formula; symmetry; case; method; result; experiment
orthorhombic MnInCd; Pmmm, orthorhombic; -; HSE; "average DOS within approximately ±0.4 eV of the Fermi level 0.367 states/eV per atom; largest local magnetic moment (spin contribution) 4.292 μB"; -
orthorhombic GaAl2N3; Cmc2_1, orthorhombic; -; GGA-PBEsol; "lowest Γ-point phonon frequency excluding acoustic modes (imaginary reported as negative) 174.0 cm-1; average κ_L at 300 K 102.5 W/mK; isotopically pure lattice thermal conductivity κ_pure at 300 K, averaged over x, y and z 106.3 W/mK"; -
cubic aluminum; Pm-3n, cubic; -; PBEsol+D3(BJ); average volume per atom 16.0 Å³/atom; Al (Fm-3m): volume 16.60 Å³/atom (diffraction)
tetragonal Zr2GeSiO8; I-4, tetragonal; -; PET-MAD-S 1.6 (machine-learned potential); average volume per atom 10.2 Å³/atom; -
orthorhombic La4Pt4SbP3; Imm2, orthorhombic; -; r2SCAN+SOC; average DOS within approximately ±0.4 eV of the Fermi level 0.378 states/eV per atom; -
hexagonal yttrium disilicide; P6/mmm, hexagonal; +3.6% uniaxial strain along [1-100], other dimensions held; SevenNet-0 (machine-learned potential); "energy difference ΔE with respect to the unstrained lattice 6.839 meV atom⁻¹; axial stress under uniaxial loading (tensile positive) 3.063 GPa"; -
Cd3Be2S4Te; R3m; -; GGA-PBEsol; lowest Γ-point phonon frequency excluding acoustic modes (imaginary reported as negative) 30.83 cm-1; -
Zr4W; I4/m; -; EAM (force field); lowest Γ-point phonon frequency excluding acoustic modes (imaginary reported as negative) 86.14 cm-1; -
rhombohedral Pb2In2STe4; R3m, rhombohedral; -; TASK; average DOS within approximately ±0.2 eV of the Fermi level 0.194 states/eV per atom; -
rhombohedral Mg5Ga; R32, rhombohedral; -; LAK; calculated E_gap 0.00 eV; -
hexagonal CaMgGe; P6_3/mmc, hexagonal; -; r²SCAN; E_f -0.56 eV atom⁻¹; -
monoclinic BaSrMgB2S6; Cm, monoclinic; -; TASK; average electron effective mass 0.87 mₑ; -